DFT results

DFT-r2SCAN gives N1 Nb1 O1 (space group I4_1md, No. 109) a heat of formation of -1.90 eV per atom.
r2SCAN+rVV10 predicts that In1 S2 Ta1 (space group P-6m2, No. 187) has a heat of formation of -0.98 eV per atom.
DFT-r2SCAN gives Hf3 O1 Zr1 (space group R3, No. 146) a rigidity modulus of 79 GPa and a Young's modulus (Y) of 201 GPa.
a calculation of effective masses (r2SCAN on HSE06's structure, without spin-orbit coupling) predicts that Ag1 P1 Pt1 S2 (space group P2_1/c, No. 14) has a splitting between the top two valence bands at the VBM of 0.00 eV.
DFT-r2SCAN predicts that Cu1 F1 Se1 Sr1 (space group P4/nmm, No. 129) has a calculated density of 5.70 g/cm^3, a decomposition energy ΔEd (compound minus competing phases) of -14 meV/atom and a cohesive energy of 4.53 eV per atom.
r2SCAN+U predicts that O8 Rb2 V2 Zr1 (space group P-3, No. 147) has a rigidity modulus of 16 GPa and a Young's modulus (Y) of 40 GPa.
derived from a search for surface states (r2SCAN) predicts that Ge1 O4 Sr2 (space group P2_1/c, No. 14) has a fraction of the bulk semilocal band gap retained at the surface of 88 %.
the study of doping limits (r2SCAN+rVV10, against HSE06's band edges) predicts that Ag2 Cd1 Se2 Sn1 Te2 (space group Fmm2, No. 42) has an n-type Fermi-level limit below EC of 0.01 eV and an E_pin(p-type) − E_VBM of 0.01 eV.
HSE06+D3 predicts that cubic MoF6 has a calculated band-gap energy of 6.27 eV.
DFT-r2SCAN gives the (201) surface of BiPtTe (space group P213) a surface energy γ of 0.58 J/m2.
DFT-r2SCAN predicts that Ge3 La1 Pt2 (space group I4/mmm, No. 139) has a net magnetic moment μ of 0.00 μ_B/atom.
r2SCAN+rVV10 predicts that Al1 In1 Sb2 (space group P-4m2, No. 115) has a K0 of 52 GPa.
r2SCAN+rVV10 gives defect chalcopyrite ZnIn2Te4 a calculated density of 5.72 g/cm^3, a decomposition energy ΔEd (compound minus competing phases) of -17 meV/atom and a cohesive energy of 2.90 eV per atom. When it is measured, the density is 5.83 g/cm³ (defect chalcopyrite).
DFT-r2SCAN gives an isolated Ir solute atom in Ni1 Si2 (space group Fm-3m, No. 225) an E_sol(Ir) of -1.89 eV, a solution energy of Ir at the solubility limit of -0.11 eV, a V(cell with one Ir solute) − V(pristine cell) of 6.0 Å3 and a binding energy Eb of the Ir–vacancy pair of -0.08 eV.
r2SCAN+rVV10 gives Ca3AsN (space group Pm-3m) a K0 of 68 GPa.
G0W0 from r2SCAN gives magnesite (MgCO3) a calculated minimum direct band gap (G0W0+SOC) of 9.58 eV and a calculated G0W0+SOC direct–fundamental gap difference of 0.44 eV.
r2SCAN+U+rVV10 predicts that the alpha-Fe2O3(01-12) surface (remark: about 0.8 eV less on a face of like energy) has an electron affinity at the semilocal level of 3.87 eV and an ionization energy (IE) calculated with a semilocal XC functional of 6.31 eV. When Fe2O3 (hematite (alpha, corundum type), R-3c) is measured, the ionisation energy is 6.6 eV (film, photoelectron spectroscopy). When Fe2O3 (α, R-3c) is measured, the electron affinity is 4.5 eV.
DFT-r2SCAN predicts that Gd1 Tl2 (space group Cmmm, No. 65) has a highest magnetic moment on any atom of 7.30 Bohr magnetons, a μ_0M_s of 0.00 T, a spin polarization ratio at the Fermi energy (absolute value) of 0.00 % and an E(lowest non-FM order) − E(FM) of -35 meV per magnetic atom.
r2SCAN+rVV10 gives the In2 S1(10-17) surface (space group R-3m, No. 166) (remark: perhaps lowered by a distortion) a surface energy γ of 0.40 J/m2.
DFT-r2SCAN gives Br3 Gd2 N1 (space group P-1, No. 2) (remark: the magnetic order is undecided) a highest magnetic moment on any atom of 6.84 Bohr magnetons, a μ_0M_s of 0.00 T and an E(lowest non-FM order) − E(FM) of -3 meV per magnetic atom.
r2SCAN+rVV10 predicts that the Cd1 S2 Y4(023) surface (space group Cmcm, No. 63) has a surface energy γ of 1.18 J/m2.
DFT-r2SCAN predicts that Ag2 S1 Se2 Sn1 (space group Cmc2_1, No. 36) has a rigidity modulus of 12 GPa and a Young's modulus (Y) of 33 GPa.
the study of a defect (r2SCAN, against HSE06's band edges) predicts that Na at the Sr position (Na_Sr) in P6 Sn2 Sr5 (space group Pbam, No. 55) has a defect formation energy at mid-gap under the most favorable growth conditions of 0.66 eV.
RPBE predicts that the Cu2 Ge1 Hg1 Se3 Te1(010) surface (space group Cm, No. 8) has a hydrogen adsorption energy calculated with the RPBE functional of 0.51 eV.